| formula | space group | system | functional | remark | result | experiment |
|---|---|---|---|---|---|---|
| WMoO6 | P42_12 | - | DFT (PBEsol) | doubtful: it includes the strain energy of another functional's geometry | enthalpy of formation -2.1 eV/atom | - |
| W3GeSi5 | Cm | +3.6% biaxial strain in the (001) plane, other dimensions held | PET-OMAD-S (machine-learned potential) | - | ΔE vs. the undeformed cell 52.67 meV atom⁻¹; average in-plane normal stress (+ tensile, − compressive) 15.89 GPa | - |
| SmMn2AlAs | I4mm | - | DFT (PBEsol) | - | net spin moment 1.9 Bohr magnetons per atom | - |
| YCu2InO4 | P-3m1 | - | AM05 | - | computed minimum direct energy gap 0.866 eV | - |
| Rb2KCrF6 | Fm-3m | - | DFT (PBEsol) | - | cell volume per atom 17 Å³/atom | volume = 17.14 Å³/atom (diffraction) |
| MgNi3Zn3O8 | R-3m | - | PBE+U | - | cell volume per atom 10 Å³/atom | - |
| ZrTiSi2 | Cmmm | with the lattice vectors of NbTiSi2 | DFT (PBE) | - | density of states within about 0.2 eV of the Fermi energy 0.573 states/eV per atom | - |
| BaSrTi2O6 | P4/mmm | - | rigid-ion Morse (force field) | - | cell volume per atom 12 Å³/atom | - |
| KRbCr2O3 | R-3m | at 3 GPa | DFT-LDA | - | net spin moment 0.9 Bohr magnetons per atom | - |
| GeZrO4 | Cmmm | uniaxial strain ε = +1% along [010] | DFT (PBEsol) | without LO-TO splitting | highest Γ-point phonon frequency 770 cm⁻¹ | unstrained GeZrO4 (I41/a): highest zone-centre phonon = 802 cm⁻¹ (powder, Raman spectroscopy) |
| AuZn3 | Pm-3m | - | AM05 | doubtful | density of states within about 0.2 eV of the Fermi energy 0.243 states/eV per atom | - |
| Cd4SSe2Te | Pmm2 | uniaxial strain ε = +1% along [010] | DFT (PBEsol) | - | length of lattice vector a 4.344 Å; lattice constant b 4.387 Å; unit-cell edge length c 12.09 Å; theoretical density 5.529 g/cm^3; mean NN distance 2.629 Å; shortest center-to-vertex distance in the Se coordination polyhedron 2.640 Å | - |
| BiSb3Se2Te4 | - | isolated sheet, +0.8% in-plane uniaxial strain perpendicular to the shortest lattice vector | DFT (PBEsol) | - | IP 5.0 eV | - |
| CdHg3Zn2O6 | P3m1 | at 12 GPa | BLYP | - | cell volume per atom 15 Å³/atom | - |
| K2PtF6 | P-3m1 | - | SevenNet-0 (machine-learned potential) | - | cell volume per atom 16 Å³/atom | volume = 14.81 Å³/atom (diffraction) |
| NiCu3 | R-3m | ε_biax = -1% in the (0001) plane | DFT (PBEsol) | - | cell volume per atom 11 Å³/atom | - |
| NaLiAg2In4S8 | C2 | +1.5% biaxial strain in the (001) plane | DFT (PBE) | doubtful: it includes the strain energy of another functional's geometry | ΔE vs. the undeformed cell -2.748 meV atom⁻¹ | - |
| SnGe8Si | Cm | - | DFT (PBE) | - | computed energy band gap 0.0 eV | - |
| PtS2 | - | isolated sheet | rSCAN | without LO-TO splitting | highest Γ-point phonon frequency 337 cm⁻¹ | - |
| In4GaAlSb6 | P3m1 | - | DFT (PBEsol) | - | enthalpy of formation -0.1 eV/atom | - |
| CaAgCoAs2 | I-4m2 | ε_biax = -1.5% in the (110) plane | DFT (PBEsol) | not the ground state | length of lattice vector a 4.152 Å; unit-cell edge length c 10.42 Å; theoretical density 6.597 g/cm^3; mean NN distance 2.608 Å; shortest center-to-vertex distance in the As coordination polyhedron 2.473 Å; first-shell As bond distance (max.) 2.523 Å | - |
| Ni | P6/mmm | - | DFT (PBEsol) | - | density of states within about 0.2 eV of the Fermi energy 1.982 states/eV per atom; average electron speed at the Fermi level 1.603 10⁵ m/s; spin polarisation near the Fermi level -80.97 %; maximum local spin moment 0.686 μ_B; total energy with respect to the face-centered cubic phase 135.8 meV atom⁻¹ | Ni (fcc, Fm-3m): ordered moment = 0.6 μB (for Ni, 0 K, neutron diffraction) |
| Sb3Ga2PAs4 | R3m | - | TPSS | doubtful: it includes the strain energy of another functional's geometry | enthalpy of formation -0.1 eV/atom | - |
| LiCrAsBr | P3m1 | with the lattice vectors of LiCrAsI | DFT (PBE) | - | maximum local spin moment 2.964 μ_B | - |
| CaMn2PAs | I4mm | - | MACE-MPA-0 (machine-learned potential) | doubtful: it relaxed to a cell whose proportions differ from the given one's by over 8% | enthalpy of formation -0.7 eV/atom | - |
| CuCr2S2Te2 | Cm | ε_biax = -2.25% in the (100) plane | HSE06 hybrid DFT | - | net spin moment 0.8 Bohr magnetons per atom | - |
| CoW2Ge3Si3 | I4mm | - | PET-OMat-S (machine-learned potential) | - | bulk modulus K 175 GPa | - |
| CdGaAlSe4 | I-4 | - | SevenNet-0 (machine-learned potential) | - | enthalpy of formation -0.7 eV/atom | - |
| 2H-AgAlO2 | - | ε_biax = +3% in the (0001) plane | SevenNet-l3i5+D3(BJ) (machine-learned potential) | - | ΔE vs. the undeformed cell 20.93 meV atom⁻¹; average in-plane normal stress (+ tensile, − compressive) 9.450 GPa | - |
| Cu2GaAlO4 | P-3m1 | on the lattice of Cu2InAlO4 | WC | - | computed energy band gap 0.6 eV | unstrained CuAl0.5Ga0.5O2 (alloy, R-3m): band gap = 2.84 eV (optical absorption) |
| Ga2TeSe | P3m1 | ε_biax = +0.8% in the (0001) plane | HSE06@PBE | - | computed energy band gap 0.8 eV | GaTe0.5Se0.5 (alloy, monoclinic, C2/m): band gap = 1.8 eV (nanostructure, photoluminescence) |
| 2H-NbS2 | P6_3/mmc | external pressure of 8 GPa | rev-vdW-DF2 | without LO-TO splitting | highest Γ-point phonon frequency 418 cm⁻¹ | NbS2 (3-layer polytype, R3m) at ambient pressure: highest zone-centre phonon = 450 cm⁻¹ (Raman spectroscopy) |